Computed values

According to PBE, a (100) slab of GeSi5 (space group Imm2) (3.9 Å film with H-terminated surfaces) has a calculated band gap of 2.15 eV.

According to r2SCAN, NaH (space group Fm-3m) has a calculated band gap of 4.40 eV.

According to HSE06@PBE, Cd4Se3S (space group P-43m) has a calculated band gap of 1.53 eV.

At the HSEsol level, SnPbSTe (space group R3m) shows a calculated band gap of 0.56 eV.

According to PBEsol, a sheet of In5GaTe5Se has a calculated band gap of 1.21 eV.

At the HSE06@PBE level, the (11-20) surface of Al3As2Sb (space group P3m1) (8.3 Å film) shows a calculated band gap of 1.46 eV.

At the HSE06@PBE level, YSbI6 (space group R3) shows a calculated band gap of 3.36 eV.

According to HSE06, the (010) surface of delta-CsPbI3 (space group Pnma) (9.5 Å film) has a calculated band gap of 3.50 eV.

At the LAK level, a (100) slab of In2TeS (space group Pmn21) (8.4 Å thick) shows a calculated band gap of 1.17 eV.

According to r2SCAN+rVV10, an ultrathin sheet of MoSSe (space group Cm) (layer count 3) has a calculated band gap of 1.09 eV. Experimentally, MoSSe (P3m1) has a band gap of 1.96 eV (film, 1 layer, 13 K, scanning tunnelling spectroscopy).

According to PBE, a (001) slab of HfTiO4 (hafnium titanate) (space group P2/c) (5.1 Å thick) has a calculated band gap of 2.85 eV. In experiments on HfTiO4 (orthorhombic, Pbcn), the optical gap is 3.42 eV (film, annealed, indirect allowed transition, XPS Hf:Ti 0.38:0.62, optical absorption).

According to RPBE, a slab model of the (110) surface of LiRuGa2 (thickness ≈ 11 Å) has a calculated band gap of 0.00 eV.

According to PBE, the (11-20) surface of CaFCl (space group P63/mmc) (3.9 Å film) has a calculated band gap of 5.42 eV.

At the r2SCAN level, a (11-20) slab of RuPt (space group P-6m2) (5.5 Å thick) shows a calculated band gap of 0.00 eV.

At the GFN1-xTB (tight binding) level, lonsdaleite silicon shows a calculated band gap of 0.47 eV. As measured, it has an optical gap of 1.2 eV (4H, single crystal).

According to r2SCAN+D3(BJ), the (11-20) surface of NaBiSe2 (space group R3m) (9.8 Å film) has a calculated band gap of 1.66 eV.

According to HSE06@PBE, a (100) slab of GaAlAs2 (space group Pmn21) (6.1 Å thick) has a calculated band gap of 0.95 eV.

At the HSE03 level, an ultrathin sheet of Mo2TeS3 shows a calculated band gap of 1.78 eV.

According to PBE, a (0001) slab of Rh2S3 (rhodium sesquisulfide) (space group R-3c) (7.9 Å thick) has a calculated band gap of 0.21 eV. Measurements on bulk Rh2S3 (Pbcn) find a band gap of 0.8 eV (300 K, thermal activation).

At the PBE level, HfSiO4 (hafnium orthosilicate) (space group I-4m2) shows a calculated band gap of 4.06 eV. Measurements on HfSiO4 (amorphous) find a band gap of 6.0 eV.

At the PBE level, a (100) slab of Ge5Si (space group Imm2) (6.0 Å film with H-terminated surfaces) shows a calculated band gap of 1.37 eV.

At the HSEsol level, RbNa2BO3 (space group Pmmn) shows a calculated band gap of 4.48 eV.

At the PBE0@PBE level, a (010) slab of AgTlSe (space group Pnma) (11.5 Å thick) shows a calculated band gap of 2.22 eV.

At the HSEsol level, an ultrathin sheet of W2MoS5Se (space group Cm) (layer count 2) shows a calculated band gap of 1.71 eV.

At the WC level, a (100) slab of CeRh2P2 (space group P4/nmm) (4.1 Å thick) shows a calculated band gap of 0.00 eV.

According to GLLB-SC, a sheet of SnSSe (space group P2/m) (2 layers) has a calculated band gap of 1.55 eV. Experimentally, SnSSe (alloy, P-3m1) has a band gap of 1.59 eV (nanostructure, diffuse reflectance).

According to LDA, cubic perovskite potassium niobium oxide has a calculated band gap of 1.49 eV.

At the HSE06 level, a (11-20) slab of wurtzite cadmium sulphide (space group P63mc) (8.4 Å thick) shows a calculated band gap of 2.82 eV. When bulk CdS (P63mc) is measured, the band gap is 2.4 eV (295 K).

At the HSE06 level, a (110) slab of zincblende gallium(III) nitride (6.4 Å thick) shows a calculated band gap of 2.66 eV. In experiments on bulk GaN (zinc blende, F-43m), the band gap is 3.28 eV (direct).

According to PBE, a (010) film of Ba2AlAs (about 8 Å thick (on the ordered crystal's own axes), with Ga for the outermost Al) has a calculated band gap of 0.00 eV.

At the optB88-vdW level, a (100) slab of LaFe2Ge2 (space group I4/mmm) (10.2 Å thick) (remark: doubtful) shows a calculated band gap of 0.00 eV. Experimentally, bulk LaFe2Ge2 (I4/mmm) has a band gap of 0 eV (a metal, no gap).

At the LDA level, a slab model of the (001) surface of MgO (magnesia) (~8 Å thick, outermost O replaced by Te) shows a calculated band gap of 0.00 eV.